r2SCAN gives orthorhombic heptachromium tricarbide a length of lattice vector a of 4.493 Å, a cell length b of 6.924 Å and a cell length c of 11.932 Å. As measured, it has a = 4.526, b = 7.01, c = 12.142 Å (diffraction, on the paper's own axes). PBE+D3 gives cubic yttrium scandium aluminium garnet [Ia-3d] a length of lattice vector a of 12.339 Å. As measured, it has a = 12.324 Å. r2SCAN gives L21 Ni2TiIn a length of lattice vector a of 6.076 Å. Experimentally, it has a = 6.098 Å (X-ray diffraction). BLYP gives yellow-phase CsSnI3 [Pnma] a length of lattice vector a of 11.655 Å, a cell length b of 4.961 Å and a cell length c of 18.331 Å. As measured, it has a = 10.35, b = 4.763, c = 17.684 Å (300 K, diffraction, on the paper's own axes). optB86b-vdW gives delta-MoN [P63mc] a length of lattice vector a of 5.719 Å and a cell length c of 5.652 Å. Experimentally, it has a = 5.725, c = 5.608 Å (hexagonal, superstructure cell with doubled axes). revPBE+D3 gives rock-salt lithium bromide a length of lattice vector a of 5.340 Å. Experiment gives LiBr (Fm-3m) a = 5.49 Å (NaCl structure, x-ray diffraction). r2SCAN-L predicts that B1 sodium iodide has a length of lattice vector a of 6.432 Å. In the lab, NaI (Fm-3m) shows a = 6.47 Å (298 K). r2SCAN+D4 predicts that cristobalite-type boron orthophosphate has a length of lattice vector a of 4.320 Å and a cell length c of 6.654 Å. Experimentally, it has a = 4.341, c = 6.653 Å (H0_7).